Calculated properties

When Li4Y3Mg2Si5 (#71) is calculated with DFT-PBE, the volume per atom is 18.6 Å^3/atom.
We ran DFT-PBE on Co2ZrIn (#225) and found that its bulk modulus is 149 GPa.
We ran DFT-r2SCAN on Ca2MnFeSn2 (P-4m2) and found that its formation energy is -0.39 eV per atom.
When Sr2C3ON4(CO3) (#1) is calculated with r2SCAN+rVV10, the crystallographic density Dx is 3.39 g/cm³ and the cohesive energy per atom is 6.01 eV per atom.
When CsTl4BrF4 (Cmmm) (gap: HSE06, wavelength: 589, thickness: 500) is calculated with an independent-particle absorption spectrum (r2SCAN+rVV10, shifted to HSE06's gap), the reciprocal dispersive power is 18.5.
When Rh2CdIn (#225) is calculated with DFT-r2SCAN, the crystallographic density Dx is 11.03 g/cm³, the formation energy with respect to competing phases is -20 meV atom⁻¹, the cohesive energy per atom is 3.96 eV per atom and the DOS at the Fermi level is 0.37 per eV per atom.
We ran r2SCAN+U on CsAg2FeF6 (F-43m) and found that its largest local moment is 4.06 μ_B, its magnetization is 0.00 T and its ferromagnetic stabilization energy relative to the lowest competing magnetic order is -7 meV per magnetic atom.
When KRuO2(OH) (#141) is calculated with DFT-r2SCAN, the largest local moment is 1.02 μ_B, the magnetization is 0.00 T and the ferromagnetic stabilization energy relative to the lowest competing magnetic order is -78.1 meV per magnetic atom.
We ran DFT-HSE06 on Sr2MnRuO6 (#87) and found that its calculated smallest valence-to-conduction band separation at the same k-point is 1.18 eV and its crystallographic density Dx is 5.95 g/cm³.
We ran DFT-PBE on PbSe (#88) and found that its total magnetic moment per atom is 0.00 Bohr magnetons per atom.
When Li7NiN2 (#166) is calculated with DFT-r2SCAN, the formation energy is -0.32 eV per atom.
When TaIrSi (F-43m) is calculated with DFT-HSE06, the calculated smallest valence-to-conduction band separation at the same k-point is 2.24 eV.
When GdNb5Os4 (#83) is calculated with DFT-r2SCAN, the crystallographic density Dx is 13.43 g/cm³, the formation energy with respect to competing phases is 86 meV atom⁻¹, the cohesive energy per atom is 7.07 eV per atom and the DOS at the Fermi level is 0.38 per eV per atom.
We ran DFT-PBE on RbZnVO4 (#173) and found that its formation energy is -2.13 eV per atom.
When VCuZn2Ga2 (#12) is calculated with DFT-r2SCAN, the largest local moment is 2.03 μ_B, the magnetization is 0.31 T, the spin polarization ratio at the Fermi energy (absolute value) is 22 % and the ferromagnetic stabilization energy relative to the lowest competing magnetic order is 9 meV per magnetic atom.
When Ti2TaC2 (C2/m) is calculated with DFT-r2SCAN, the formation energy is -0.87 eV per atom.
We ran DFT-r2SCAN on CuFeTeSe (#24) and found that its formation energy is -0.21 eV per atom.
We ran DFT-r2SCAN on Cs2La2Ti3O10 (I4/mmm) and found that its formation energy is -3.28 eV per atom.
When Ba2Eu2Sb2O (#139) is calculated with r2SCAN+rVV10, the formation energy is -1.90 eV per atom.
We ran DFT-r2SCAN on MnFe2Ni4Sb4 (#111) and found that its volume per atom is 17.8 Å^3/atom.
We ran r2SCAN+rVV10 on Tl2SiTeO6 (R3) and found that its modulus of elasticity in shear is 31.7 GPa and its elastic modulus (E) is 76.5 GPa.
When Fe4Co2NiIr (#123) is calculated with DFT-r2SCAN, the volume per atom is 12.1 Å^3/atom.
When LiBC2O6 (#5) is calculated with PBE0, the total magnetic moment per atom is 0.00 Bohr magnetons per atom.
We ran r2SCAN+U fit to orders, mean field on TiVF6 (P312) and found that its mean-field TC from exchange constants fitted to the energies of magnetic configurations is 112 K.
When Zn2MnPI3 (#25) is calculated with DFT-r2SCAN, the volume per atom is 30.8 Å^3/atom.
When AgCdGaSe3 (C2221) is calculated with a Pourbaix diagram (r2SCAN, with tabulated energies of ions and oxides), the max. dissolved or volatilized atom fraction (O and H not counted, pH 7, E = −0.7 to 0.7 V) is 67 %, the V(O-containing solid products)/V(parent) at maximum ΔG_pbx over −0.7 to 0.7 V, pH 7 is 0.2 and the maximum aqueous decomposition free energy ΔG_pbx between −0.7 and 0.7 V at pH 7 is 0.52 eV per atom.
We ran DFT-r2SCAN on Li2TaNbO4 (#5) (nonmagnetic calculation) and found that its volume per atom is 9.4 Å^3/atom.
We ran DFT-r2SCAN on Ba3Al4 (#71) and found that its total magnetic moment per atom is 0.10 Bohr magnetons per atom.
When AgBiOBr2 (#11) is calculated with r2SCAN+rVV10, the formation energy is -0.94 eV per atom.
Experiment gives MgTe (P63mc) a volume of 33.00 Å³/atom (diffraction). We ran r2SCAN+rVV10 on zincblende MgTe and found that its volume per atom is 33.4 Å^3/atom.
We ran DFT-PBEsol on Li2NiN (#191) and found that its total magnetic moment per atom is 0.00 Bohr magnetons per atom.
When LiPd2Pb (#225) is calculated with DFT-r2SCAN, the formation energy is -0.43 eV per atom.